| Formula | Space group | Case | Theory | Remark | Result | expt. |
|---|---|---|---|---|---|---|
| Si5GeSn4 | I-4m2 | - | GFN1-xTB (tight binding) | without LO-TO splitting | highest phonon wavenumber at q = 0 (without LO–TO splitting) 366 1/cm | - |
| TiAu2 | I4/mmm | +0.8% uniaxial strain along [100] | r²SCAN | - | volume 16.9 Å3/atom | unstrained TiAu2 (I4/mmm): volume = 16.74 Å³/atom (diffraction) |
| NiPtAl2 | P4/mmm | on the lattice of RuPtAl2 | MACE-MPA-0 (machine-learned potential) | - | minimum optical phonon frequency ω_min at the Γ point (imaginary modes negative) 81.42 1/cm | - |
| KBa2SbO5 | Immm | on the lattice of KBa2BiO5 | GGA-PBEsol | - | calculated minimum vertical band gap 2.214 eV | - |
| TiMoGeC3 | P3m1 | +1.6% biaxial strain in the (0001) plane | PET-MAD-S 1.6 (machine-learned potential) | - | minimum optical phonon frequency ω_min at the Γ point (imaginary modes negative) 60.55 1/cm | - |
| Zr3Ni2Ga | P4/mmm | - | GGA-PBEsol | without LO-TO splitting | highest phonon wavenumber at q = 0 (without LO–TO splitting) 215 1/cm | - |
| NiAuIn | Imma | +3% uniaxial strain along [010] | HISS+SOC | - | volume 18.2 Å3/atom | - |
| LuSc3N4 | P-43m | - | MN15 | - | calculated bandgap 4.91 eV | - |
| Cr3Si | Pm-3n | -2% biaxial strain in the (111) plane | BLYP | - | average DOS within approximately ±0.2 eV of the Fermi level 0.721 states/eV per atom; strain energy 12.75 meV per atom; average in-plane stress (σxx + σyy)/2 (tensile > 0) -9.037 GPa | - |
| Li2HfIn3 | P4/mmm | - | GGA-PBEsol | - | average DOS within approximately ±0.4 eV of the Fermi level 0.393 states/eV per atom; maximum zone-centre vibrational frequency of the computational cell 339.7 1/cm | - |
| Li2BaCaSb2 | P-3m1 | - | HSE | without LO-TO splitting | highest phonon wavenumber at q = 0 (without LO–TO splitting) 362 1/cm | - |
| Ta2Nb3V | R-3m | - | r²SCAN | - | average DOS within approximately ±0.2 eV of the Fermi level 0.895 states/eV per atom | - |